ICl (P21/c): theory against experiment

Density
- calculated, rVV10: 4.043 g/cm³
- calculated, r2SCAN+D4: 3.86 g/cm³
- calculated, HSEsol: 3.67 g/cm³
- calculated, r2SCAN+rVV10: 4.04 g/cm³
- calculated, rev-vdW-DF2: 4.03 g/cm³
- calculated, HSE06+D3: 4.06 g/cm³
- expt.: 3.86 g/cm³ (293 K, approximate)
- expt.: 3.66 g/cm³ (β, 273 K)
- expt.: 3.85 g/cm³ (298 K)

Volume
- calculated, vdW-DF2: 37.84 Å³/atom
- calculated, LDA: 29.4 Å³/atom
- calculated, GGA-PBEsol: 35.75 Å³/atom
- calculated, vdW-DF3-opt2: 32.5 Å³/atom
- calculated, r2SCAN+D4: 34.89 Å³/atom
- calculated, LAK: 35.66 Å³/atom
- calculated, optB88-vdW: 33.8 Å³/atom
- calculated, r2SCANh: 37.34 Å³/atom
- calculated, rev-vdW-DF2: 33.43 Å³/atom
- calculated, SCAN: 35.74 Å³/atom
- calculated, r²SCAN: 37.29 Å³/atom
- calculated, BEEF-vdW: 41.76 Å³/atom
- calculated, HSE06+D3: 33.2 Å³/atom
- calculated, revPBE+D3: 33.1 Å³/atom
- expt.: 35.72 Å³/atom (diffraction)

Formation energy
- calculated, GGA-PBEsol: -0.197 eV/atom
- calculated, HSE06+D3(BJ): -0.451 eV/atom
- calculated, HSE06+D3: -0.206 eV/atom
- calculated, LDA: -0.693 eV/atom
- calculated, vdW-DF3-opt2: -0.263 eV/atom
- calculated, r2SCAN, corrected for spin-orbit coupling: -0.213 eV/atom
- calculated, MACE-MPA-0+D3(BJ) (machine-learned potential): -0.554 eV/atom
- calculated, r2SCAN+D3: -0.242 eV/atom
- calculated, BEEF-vdW: -0.235 eV/atom
- calculated, optB86b-vdW: -0.269 eV/atom
- calculated, rev-vdW-DF2: -0.245 eV/atom
- calculated, HSEsol: -0.162 eV/atom
- calculated, r²SCAN: -0.205 eV/atom
- calculated, vdW-DF2: -0.251 eV/atom
- expt.: -35 kJ/mol, or -0.181 eV/atom (formation enthalpy, monoclinic)
- expt.: -33.6 kJ/mol, or -0.1741 eV/atom (formation enthalpy)
- expt.: -8.4 kcal/mol, or -0.182 eV/atom (formation enthalpy, 298 K)